the half-Heusler TiNiGe(110) surface [F-43m, cubic] (t_film = 7.9 Å) was studied in r²SCAN, where its surface energy equals 2.4 J/m^2.
Within PBEsol, Ta4Cr3C7 [R3, rhombohedral] is found to have an elastic stiffness coefficient c13 of 188.7 GPa, an elastic stiffness coefficient c33 of 487.1 GPa, an elastic stiffness coefficient c44 of 213.3 GPa, a maximum spin magnetic moment on a single atom of 1.575 Bohr magnetons and a Poisson's ratio from the Hill-averaged bulk and shear moduli of 0.232.
the LaIrGe(11-20) surface [P63/mmc, hexagonal] (t_film = 8.5 Å) was studied in HSE06, where its calculated electronic band gap equals 0.0 eV. In the lab, bulk LaIrGe (tI12 (LaPtSi), I41md) shows a band gap of 0 eV (a metal, no gap).
YBiO3 [R-3, rhombohedral] was studied in HSE06, where its calculated electronic band gap equals 4.0 eV. Experiment gives YBiO3 (defective fluorite-type cubic, Fm-3m) a smallest direct gap of 3.6 eV (film, spectroscopic ellipsometry and optical transmission).